Crystal	Symmetry	System	Theory	Remark	Static k value	measured
hafnium zirconium oxide (Hf₃ZrO₈)	#111	-	DFT-PBEsol	doubtful	60.8	-
LuOI	P4/nmm	-	PBE+D3(BJ)	-	14.6	-
B3 AlAs	-	-2.4% uniaxial strain along [001]	DFT-PBE	-	11.5	unstrained AlAs (F-43m): static permittivity = 10.06 (300 K)
3C-SiC	F-43m	-	PBEsol+D3(BJ)	-	10.3	static permittivity = 9.7 (3C, 300 K)
cadmium chloride (CdCl₂)	#166	+2% biaxial strain in the (0001) plane	PBE+D3(BJ)	-	7.3	-
As3 P1 S12 Zr2	#6	-	r²SCAN+D3(BJ)	-	10.6	-
rutile HfO₂	-	-1% biaxial strain in the (001) plane	DFT-PBE	-	27.4	unstrained HfO2 (phase not stated): static permittivity = 25 (bulk value)
tetragonal PbTiO3	P4mm	+1.6% uniaxial strain along [001]	DFT-PBE	-	31.1	unstrained PbTiO3 (perovskite, P4mm): static permittivity = 200 (approximate value)
calcium chloride (CaCl₂)	#225	+3% biaxial strain in the (001) plane	DFT-PBEsol	-	12.0	unstrained CaCl2 (deformed rutile, Pnnm): static permittivity = 10.5
alpha-GaN	-	+2.4% biaxial strain in the (11-20) plane, other dimensions held	DFT-PBE	doubtful	12.0	unstrained GaN (wurtzite, P63mc): static permittivity = 8.9 (298 K)
BTaO4	I41/amd	-	DFT-PBEsol	-	14.3	-
Al2 As1 Ga2 P3	#38	-	DFT-PBEsol	-	12.0	-
MgSe	R3m	-	r²SCAN+D4	-	6.6	-
delafossite CuAlO₂	#166	-	DFT (LDA)	-	9.3	static permittivity = 9.3 (single crystal, in the basal plane, infrared reflectance and fringe fit)
Nb2O5	Pbam	-	DFT-PBEsol	-	19.1	Nb2O5 (amorphous): static permittivity = 41.4 (ac value)
As2 Cd1 O6	#162	-	DFT-PBEsol	-	11.1	-
Ba2ZrSnO6	P4/mmm	-	DFT-PBEsol	doubtful	30.6	-
Al3 N1 O3	#166	+2% uniaxial strain along [0001], other dimensions held	DFT-PBEsol	-	10.9	-
ilmenite-type LiAsO₃	-	-1.6% biaxial strain in the (0001) plane	DFT-PBEsol	-	9.9	-
Ba2 Cl1 F3	#160	-	DFT-PBEsol	-	7.5	-
CuAlTi2O6	R3	-2.25% biaxial strain in the (0001) plane, other dimensions held	DFT-PBEsol	doubtful	25.2	-
Li2PdO2	Immm	-	DFT-PBE	-	12.2	-
BaCd2P2	P-3m1	-2.4% biaxial strain in the (0001) plane	DFT-PBE	doubtful	23.0	-
S1 Se1 Sn1	#12	-	PBE+D3(BJ)	doubtful	18.4	-
cesium niobium oxide (Cs₃NbO₈)	#121	-	DFT-PBEsol	-	9.6	-
cubic perovskite CsHgF3	Pm-3m	-	DFT-PBE	-	14.9	-
SnSi4C5	I-4m2	-	DFT (r2SCAN)	-	10.6	-
potassium sodium chloride (K₂NaCl₃)	#164	-1.5% biaxial strain in the (0001) plane	DFT-PBEsol	-	5.4	-
spinel Y₂CdS₄	-	+1% biaxial strain in the (001) plane, other dimensions held	DFT (r2SCAN)	-	13.4	-
Ge3N4	P31c	+0.5% biaxial strain in the (0001) plane	DFT (LDA)	-	9.6	Ge3N4 (amorphous): static permittivity = 8 (film, vapor deposited, average over growth temperatures)
Hf2ZrTiO8	P-42m	-	DFT (LDA)	-	30.8	-
t-ZrO₂	-	+0.75% biaxial strain in the (110) plane	DFT-PBE	-	127.6	unstrained ZrO2 (tetragonal, P42/nmc): static permittivity = 26 (ceramic, 298 K, at 100 kHz)